[Boltzmann equation in r²SCAN] strontium lutetium oxide (space group Cmcm): fraction of the phonon thermal conductivity carried by interband tunneling at room temperature (r2SCAN BTE) = 3.70 %, ratio of maximum to minimum directional lattice thermal conductivity at room temperature from the Boltzmann transport equation with the r2SCAN functional = 1.96, lattice thermal conductivity along the least conductive direction at room temperature (r2SCAN) = 6.30 W/mK, mean phonon Γ/ω at room temperature (r2SCAN BTE) = 1.93 %, directionally averaged lattice thermal conductivity κ_L at room temperature from the r2SCAN phonon BTE = 8.91 W/mK
[Boltzmann equation in r²SCAN] niobium iron antimonide (space group F-43m): fraction of the phonon thermal conductivity carried by interband tunneling at room temperature (r2SCAN BTE) = 0.44 %, ratio of maximum to minimum directional lattice thermal conductivity at room temperature from the Boltzmann transport equation with the r2SCAN functional = 1.00, κ_lat along the lowest-conductivity axis (T = 300 K, BTE, r²SCAN) = 30.50 W/mK, mean phonon Γ/ω at room temperature (r2SCAN BTE) = 0.48 %, orientationally averaged κ_lat at room temperature from r2SCAN = 30.5 W/mK [observed: thermal conductivity 17 W/(m K) (polycrystal, 295 K)]
[Boltzmann equation in r²SCAN+rVV10] CsGd2AgS4 (space group Cmcm): fraction of the phonon thermal conductivity carried by interband tunneling at room temperature (r2SCAN BTE) = 5.56 %, mean phonon Γ/ω at room temperature (r2SCAN BTE) = 2.43 %
[Boltzmann equation in r²SCAN] Be5PtTe6 (space group P42/mmc): fraction of the phonon thermal conductivity carried by interband tunneling at room temperature (r2SCAN BTE) = 1.35 %, mean phonon Γ/ω at room temperature (r2SCAN BTE) = 0.27 %, orientationally averaged κ_lat at room temperature from r2SCAN = 25.5 W/mK
[Boltzmann equation in r²SCAN+rVV10] BaCu2SnSe4 (space group Ama2): fraction of the phonon thermal conductivity carried by interband tunneling at room temperature (r2SCAN BTE) = 11.71 %, ratio of maximum to minimum directional lattice thermal conductivity at room temperature from the Boltzmann transport equation with the r2SCAN functional = 1.44, κ_lat along the lowest-conductivity axis (T = 300 K, BTE, r²SCAN) = 1.08 W/mK, mean phonon Γ/ω at room temperature (r2SCAN BTE) = 4.62 %, directionally averaged lattice thermal conductivity κ_L at room temperature from the r2SCAN phonon BTE = 1.33 W/mK
[Boltzmann equation in r²SCAN+rVV10] Cs2Ag2Cu2TaVTe8 (space group P1): fraction of the phonon thermal conductivity carried by interband tunneling at room temperature (r2SCAN BTE) = 19.00 %, ratio of maximum to minimum directional lattice thermal conductivity at room temperature from the Boltzmann transport equation with the r2SCAN functional = 1.94, κ_lat along the lowest-conductivity axis (T = 300 K, BTE, r²SCAN) = 0.24 W/mK, mean phonon Γ/ω at room temperature (r2SCAN BTE) = 3.10 %, average lattice thermal conductivity at room temperature (r2SCAN+rVV10) = 0.38 W/mK
[Boltzmann equation in r²SCAN+rVV10] ZrSn2Se4 (space group Pbam): fraction of the phonon thermal conductivity carried by interband tunneling at room temperature (r2SCAN BTE) = 8.29 %, mean phonon Γ/ω at room temperature (r2SCAN BTE) = 2.87 %, directionally averaged lattice thermal conductivity κ_L at room temperature from the r2SCAN phonon BTE = 1.22 W/mK
[Boltzmann equation in r²SCAN] CsGaP2 (space group Cmme): fraction of the phonon thermal conductivity carried by interband tunneling at room temperature (r2SCAN BTE) = 3.55 %, ratio of maximum to minimum directional lattice thermal conductivity at room temperature from the Boltzmann transport equation with the r2SCAN functional = 3.19, κ_lat along the lowest-conductivity axis (T = 300 K, BTE, r²SCAN) = 0.76 W/mK, mean phonon Γ/ω at room temperature (r2SCAN BTE) = 2.04 %, directionally averaged lattice thermal conductivity κ_L at room temperature from the r2SCAN phonon BTE = 1.78 W/mK